First-principles data

## MgCa₃O₄ (Cmmm, #65)
GGA-PBEsol results
atomic volume: 12.6 Å³ per atom

## Pb4S2SeTe (Cm)
TPSSh results
calculated energy band gap: 1.55 eV

## In₂SeI₄ (I4/mmm, #139)
r²SCAN results
remark: without LO-TO splitting
highest Γ-point phonon frequency: 134 cm^-1

## Cu₂HgSiSe₄ (I4̄2m, #121)
PET-OMAD-S (machine-learned potential) results
bulk modulus: 67 GPa

## La₃Au₃Bi₂SbH₃ (R3, #146)
HSE results
calculated energy band gap: 0.51 eV

## Cs₂NaCdF₆ (Fm3̄m, #225)
HSE results
atomic volume: 18.3 Å³ per atom

## ordered Mg₀.₅Cd₀.₅S₀.₅Se₀.₅ (P3m1, #156), -1.5% biaxial strain in the (0001) plane
r²SCAN results
remark: without LO-TO splitting
highest Γ-point phonon frequency: 321 cm^-1

## HP-bismuth trioxide (P31c, #159), +1.6% biaxial strain in the (10-10) plane
r²SCANh+SOC results
atomic volume: 16.6 Å³ per atom
experimental value: unstrained Bi2O3 (P-421c): volume 16.88 Å³/atom (diffraction)

## SrBeSbH (P3m1)
GGA-PBEsol results
formation energy per atom: -0.65 eV atom⁻¹

## Cs4BaSr3Bi4 (I-42m)
r²SCAN results
lowest Γ-point phonon frequency excluding acoustic modes (imaginary reported as negative): 25.18 cm^-1

## hR24-tungsten triboride
rSCAN results
formation energy per atom: -0.31 eV atom⁻¹

## Cs₂ZrBr₅I (I4mm, #107)
HSE results
calculated min. direct gap: 3.387 eV

## GaCl2Br (C2/m)
r²SCAN+D3(BJ) results
cell parameter a: 11.95 Å
c: 7.156 Å
mass density: 2.998 g/cc
average nearest-neighbor distance: 2.201 Å
∠(a, c) of the conventional cell: 125.0 °
smallest first-neighbour distance of bromine: 2.265 Å

## AgPbTeF (P4/nmm, #129)
GGA-PBEsol results
remark: without LO-TO splitting
highest Γ-point phonon frequency: 224 cm^-1

## palladium tetrafluoride (PdF₄) (Fdd2, #43), +2.4% biaxial strain in the (001) plane
r²SCAN results
cell parameter a: 9.379 Å
lattice parameter b: 9.652 Å
mass density: 4.768 g/cc
average nearest-neighbor distance: 1.888 Å
smallest first-neighbour distance of palladium: 1.843 Å
distance from Pd to its farthest first-shell neighbor: 2.037 Å
experimental value: PdF4 (Fdd2): a = 9.24, b = 9.339, c = 5.828 Å (diffraction, on the paper's own axes)

## CaAs₃ (C2/m, #12)
HSE results
lowest Γ-point phonon frequency excluding acoustic modes (imaginary reported as negative): 36.10 cm^-1

## Cd₅Mn₃Se₄Te₄ (R3m, #160)
GGA-PBEsol results
remark: not the ground state
total magnetic moment per atom: 0.93 μB/atom

## Ta₂Ru (I4/mmm, #139)
GGA-PBEsol results
θD from elastic constants: 296.7 K

## B2 CoAl (Pm-3m), +3% biaxial strain in the (111) plane, other dimensions held
r²SCAN results
average nearest-neighbor distance: 2.445 Å
smallest first-neighbour distance of cobalt: 2.445 Å
distance from Co to its farthest first-shell neighbor: 2.510 Å

## V₃B₄ (Immm, #71), -2% uniaxial strain along [100]
HISS results
calculated energy band gap: 0.00 eV

## Pb₆CdSTe₆ (R3m, #160), +1.5% biaxial strain in the (0001) plane, other dimensions held
GFN1-xTB (tight binding) results
E(ε) − E(0): 5.875 meV atom⁻¹
average in-plane normal stress (+ tensile, − compressive): 1.936 GPa

## HfMoGe2 (R-3m)
PET-MAD-S 1.6 (machine-learned potential) results
remark: without LO-TO splitting
highest Γ-point phonon frequency: 246 cm^-1

## Al5P3As2 (Imm2)
PET-OMAD-S (machine-learned potential) results
formation energy per atom: -0.51 eV atom⁻¹

## Nb₂WTiC₄ (Cm, #8)
r²SCAN results
average of the 6 shortest interatomic distances from the Ti site: 2.249 Å

## ZnTe (F-43m)
SCAN results
calculated min. direct gap: 1.551 eV
experimental value: band gap 2.2 eV (cubic, 298 K)

## Na₂PbGeSe₄ (Cm, #8), +0.75% biaxial strain in the (010) plane
HSE results
calculated energy band gap: 2.15 eV

## MgTiN₂ (Pmmn, #59)
GGA-PBEsol results
remark: without LO-TO splitting
highest Γ-point phonon frequency: 874 cm^-1

## RhSn (P6₃/mmc, #194), on the lattice of RhBi
r²SCAN results
electronic DOS in a window of about ±0.2 eV centered on the Fermi energy: 0.428 states/eV per atom
mean magnitude of the group velocity on the Fermi surface: 7.115 10⁵ m/s

## Sn₃CdSSe₃ (R3m, #160)
DFT-LDA results
atomic volume: 24.1 Å³ per atom

## VCrW (I4mm)
r²SCAN+rVV10 results
formation energy per atom: 0.01 eV atom⁻¹

## BaSrPtGa (R3m, #160)
OFR2 results
formation energy per atom: -0.68 eV atom⁻¹

## Co2NiAl2 (R3m)
HSE results
remark: doubtful
lowest Γ-point phonon frequency excluding acoustic modes (imaginary reported as negative): -263.5 cm^-1